- Zn4Ni2Ir11C6 (No. 47): DFT (PBE) formation energy from the elements 0.48 eV atom⁻¹
- AlW (No. 166): DFT (PBE) density of states within about 0.2 eV of the Fermi energy 0.557 states/eV per atom, average electron speed at the Fermi level 5.828 10⁵ m/s
- Al3LuO6 (No. 146): DFT (PBE) mass density 5.951 g/cm3, mean NN distance 1.915 Å, a 5.040 Å
- GeSi2 (P-3m1), -1.2% biaxial strain in the (0001) plane: Tersoff (force field) mean atomic volume 20.5 Å³/atom
- Ni2CoRuSi8 (No. 10), biaxially strained by -2.4% in the (001) plane: PET-OMat-S (machine-learned potential) mean atomic volume 13.5 Å³/atom
- LiPbOF (No. 129): DFT (PBE) computed direct gap Eg,dir 2.648 eV
- ZnCdPb6Se8 (No. 10), biaxially strained by -3% in the (001) plane: GFN1-xTB (tight binding) mean atomic volume 24.8 Å³/atom
- Sn2S3Se (Ima2), +0.5% biaxial strain in the (001) plane: HSE06@PBE computed band gap 1.49 eV
- CoAgZn2 (P4/mmm), +0.5% biaxial strain in the (001) plane: WC (remark: doubtful) density of states within about 0.2 eV of the Fermi energy 0.498 states/eV per atom
- Al3AgNi (No. 156), biaxially strained by +1.2% in the (0001) plane: DFT-LDA mean atomic volume 15.2 Å³/atom
- Sc2YLuO6 (No. 123): DFT (PBE) mass density 5.819 g/cm3, mean NN distance 2.166 Å, a 4.004 Å, length of lattice vector c 8.007 Å, Sc-site bond length averaged over the 6 nearest neighbours 2.002 Å
- InYN2 (No. 129), uniaxial [110] strain of -1.6%: HSE06@PBE computed band gap 1.69 eV
- LiTaF3 (P63/mmc): DFT (PBEsol) mean atomic volume 17.1 Å³/atom
- Sn2Au2CuAg (No. 71), biaxially strained by -2% in the (010) plane: DFT (PBE) density of states within about 0.2 eV of the Fermi energy 0.336 states/eV per atom, average in-plane stress (tensile positive) -2.217 GPa
- ordered Ge0.5Sn0.5O (No. 36): HSE06@PBE computed band gap 2.29 eV
- NiFe (No. 221): DFT-LDA net magnetic moment μ 1.64 μ_B/atom; vs measured: NiFe (alloy, Fm-3m): saturation moment per atom 1.64 μB (magnetic induction)
- GaInCl2Br2 (No. 12), biaxially strained by +1% in the (100) plane: rev-vdW-DF2 a 11.52 Å, unit-cell edge length b 3.739 Å, length of lattice vector c 8.253 Å, mass density 4.206 g/cm3, mean NN distance 2.603 Å, shortest In–neighbor distance in the first coordination shell 3.243 Å
- Ga2AuFe (No. 123): DFT (PBEsol) (remark: doubtful) isotropic Young's modulus in the Voigt–Reuss–Hill (VRH) scheme 49.14 GPa
- VBiBr6, sheet, +1% uniaxial strain along the shortest lattice vector: DFT (PBEsol) electron affinity 5.43 eV
- Au4N3F3 (No. 5): DFT (r2SCAN) mean atomic volume 14.5 Å³/atom
- WHfEuKO6 (No. 216): SevenNet-0 (machine-learned potential) (remark: without LO-TO splitting) highest Γ-point phonon frequency 820 cm^-1
- Sn2S2SeTe (No. 156): PBE+D3(BJ) mean atomic volume 25.3 Å³/atom
- SnLi8O6 (No. 148): DFT (PBEsol) (remark: doubtful) harmonic average of the effective mass of holes over crystal directions 2.048 m₀
- Hg7SeSTe5 (No. 8), biaxially strained by +1.5% in the (001) plane: Stillinger-Weber (force field) total energy per atom referenced to zero strain 3.064 meV atom⁻¹, average in-plane stress (tensile positive) 1.032 GPa